Computed values

[DFT (r2SCAN)] Ti₅CrN₆ (space group C2/m), hafnium atom occupying a titanium lattice site (Hf_Ti) (site 3 of 3), 1 of 15 replaced (remark: not the ground state): average DOS within approximately ±0.4 eV of the Fermi level = 0.376 states/eV per atom, spin polarization near the Fermi level = 0.76 %, total magnetization of the cell = 7.734 μ_B, maximum local spin moment = 2.483 μ_B
[DFT-PBEsol] NiPt (space group C2/m): average DOS within approximately ±0.4 eV of the Fermi level = 1.459 states/eV per atom, spin polarization near the Fermi level = -40.41 %, maximum local spin moment = 0.755 μ_B [expt.: Ni0.5Pt0.5 (alloy, Fm-3m): ordered moment 0.28 μB (for Ni, magnetic diffuse neutron scattering)]
[DFT-PBEsol] Ba₃AlN₃ (space group P6₃/m), neutral aluminum interstitial (Alᵢ), supercell size: 42 atoms: calculated occupied-unoccupied gap = 0.123 eV
[DFT (r2SCAN)] Tl2Hg3Se4 (space group C2/c), Mg substituting for Tl, 1 in 8: ΔE_sub = -0.3 eV
[r2SCAN+rVV10] MgY₂ZrO₆ (space group P2₁/c), neutral vacancy on the oxygen sublattice (V_O) (site 2 of 3), 40-atom cell, chemical potentials of the pure elements: formation enthalpy = 7.1 eV
[SG4] Nb₂IrCo₃ (space group P6₃/mmc): average DOS within approximately ±0.4 eV of the Fermi level = 1.314 states/eV per atom
[r2SCAN+rVV10] LaNi2GeN (space group C2/c), neutral Ge vacancy, 30-atom cell, from the pure elements (remark: doubtful: it includes the strain energy of another functional's geometry): formation enthalpy = 3.0 eV
[PBEsol+DMFT] Sr₃HfRu₂O₉ (space group P3̄m1): max. long-lived d moment (PM state) = 1.362 μ_B, largest instantaneous d-electron local moment = 1.910 μ_B, quasiparticle mass enhancement = 2.980